Computed values

- Ba2CuO2Cl2 (I4/mmm, No. 139), on the lattice of Sr2CuO2Cl2: PBEsol+DMFT largest lasting moment of a d shell in the paramagnet 0.791 μB, largest instantaneous moment of a d shell 0.914 μB
- InAlPSb (P21/m, No. 11), +2% biaxial strain in the (001) plane: HSE calculated band gap 0.00 eV
- MoAu3 (R-3m): HSE elastic constant C33 244.8 GPa, elastic constant C44 31.03 GPa, Poisson's ratio (Hill average) 0.426, longitudinal speed of sound in a polycrystal 3.571 km/s, transverse speed of sound in a polycrystal 1.282 km/s, elastic Debye temperature 169.2 K
- C2I4O2Pt2 (C2/c, No. 15), at 4 GPa: HSE06+D3 longest distance from C to its first shell of neighbours 1.137 Å, change in volume -22.60 %
- Ni5In (Cmmm, No. 65), spins ferromagnetic: r²SCAN magnetic moment 0.40 μB per atom
- MgTi3Fe4 (R-3m, No. 166): vdW-DF-C09 density of states within about 0.2 eV of the Fermi level 0.929 states/eV per atom, spin polarisation near the Fermi level -69.77 %, largest spin moment on one atom 0.845 μB
- Hg2Zn3S2Se3 (Imm2, No. 44): PET-OMat-S (machine-learned potential) shear modulus (Hill average) 21.22 GPa, Young's modulus (Hill average) 56.22 GPa, Poisson's ratio (Hill average) 0.325, longitudinal speed of sound in a polycrystal 3.687 km/s, transverse speed of sound in a polycrystal 1.878 km/s, elastic Debye temperature 214.9 K
- HfNi2Si2 (I4/mmm): DFT-LDA volume 12.9 Å³ per atom
- VCu5 (Cmmm): DFT-LDA density of states within about 0.2 eV of the Fermi level 0.727 states/eV per atom, spin polarisation near the Fermi level 25.56 %, largest spin moment on one atom 1.654 μB
- delafossite copper indium oxide, +3% shear strain between [1-100] and [11-20]: r²SCAN electron effective mass 0.51 electron masses
- YGaCl6 (Fm-3m, No. 225): AM05 volume 31.1 Å³ per atom
- SmCo3B2 (P6/mmm, No. 191), -3.6% uniaxial strain along [0001]: OFR2 (remark: doubtful) magnetic moment 0.94 μB per atom; vs lab value: unstrained SmCo3B2 (P6/mmm): saturation moment per atom = 0.03 μB (powder, 4.2 K, magnetization in fields to 5 T)
- LaZn3Al (I4mm, No. 107), +1.6% uniaxial strain along [110]: r2SCAN+D3(BJ) density of states within about 0.2 eV of the Fermi level 0.400 states/eV per atom
- Pd8SbP2 (C2/m), +0.75% biaxial strain in the (100) plane: GGA-PBEsol volume 15.1 Å³ per atom
- TaNb2MoS8 (Pmm2, No. 25): MS1 density of states within about 0.4 eV of the Fermi level 0.535 states/eV per atom
- Pb3MgS4 (Cmmm, No. 65): GGA-PBEsol formation energy -0.72 eV per atom
- TaNi (Pnma): HSE formation energy -0.15 eV per atom
- Ca2V3O8 (C2/m, No. 12), +1.5% biaxial strain in the (001) plane: HSE magnetic moment 0.23 μB per atom
- Hf3SnS5Se3 (P3m1, No. 156): r2SCAN+D3(BJ) volume 23.6 Å³ per atom
- Fe2Co2Al3Si (P4/mmm, No. 123), +2% uniaxial strain along [001]: GGA-PBEsol volume 11.2 Å³ per atom
- NaScS2 (R-3m, No. 166), +3% uniaxial strain along [11-20], other dimensions held: SevenNet-0+D3(BJ) (machine-learned potential) energy relative to the unstrained cell 5.697 meV/atom, uniaxial stress, positive in tension 3.062 GPa
- CsOsBr6 (R-3m): r²SCAN calculated band gap 0.55 eV
- β-niobium subcarbide (P-31m, No. 162), -3% uniaxial strain along [11-20]: r²SCAN lattice constant c 4.987 Å, density 7.895 g/cm³, mean distance to the nearest neighbour 2.157 Å, shortest distance from Nb to its first shell of neighbours 2.153 Å, longest distance from Nb to its first shell of neighbours 2.217 Å, mean transverse strain 0.949 %; vs lab value: unstrained Nb2C (Fe2N type, P63/mmc): density = 7800 kg/m³; unstrained Nb2C (hexagonal, P-31m): a = 5.417, c = 4.972 Å
- Si2C3 (C2/m, No. 12): mBJ median energy of the optical transitions 6.857 eV
- Na2CdGeO4 (I-4, No. 82): GGA-PBEsol electron effective mass 0.35 electron masses
- BiAlBr6 (R-3): HSE onset of strong absorption (10 per μm) 3.542 eV, reflectance at 589 nm 17.30 %, refractive index at 589 nm 2.425, extinction coefficient at 589 nm 0.000, refractive index at 193 nm 1.280, extinction coefficient at 193 nm 1.025
- wurtzite aluminum antimonide: PET-OMat-S (machine-learned potential) formation energy -0.14 eV per atom; vs lab value: AlSb (cubic, F-43m): formation enthalpy = -50.2 kJ/mol (298 K)
- Hf2NbGe2 (P4/mbm, No. 127): GGA-PBEsol elastic constant C33 239.4 GPa, elastic constant C44 120.4 GPa, Poisson's ratio (Hill average) 0.234, longitudinal speed of sound in a polycrystal 5.163 km/s, transverse speed of sound in a polycrystal 3.043 km/s, elastic Debye temperature 385.7 K
- Np2S5 (P42/nmc, No. 137): r²SCAN density of states within about 0.4 eV of the Fermi level 0.726 states/eV per atom, spin polarisation near the Fermi level 84.45 %
- Sn4GaS8 (F-43m, No. 216): r²SCAN formation energy -0.45 eV per atom
- 2H-zinc(II) selenide, -1.5% uniaxial strain along [1-100]: PET-MAD-S 1.6+D3(BJ) (machine-learned potential) energy relative to the unstrained cell 1.225 meV/atom, uniaxial stress, positive in tension -1.178 GPa
- LiCd2InSe4 (I-42m, No. 121), +3% biaxial strain in the (001) plane: GGA-PBEsol volume 27.5 Å³ per atom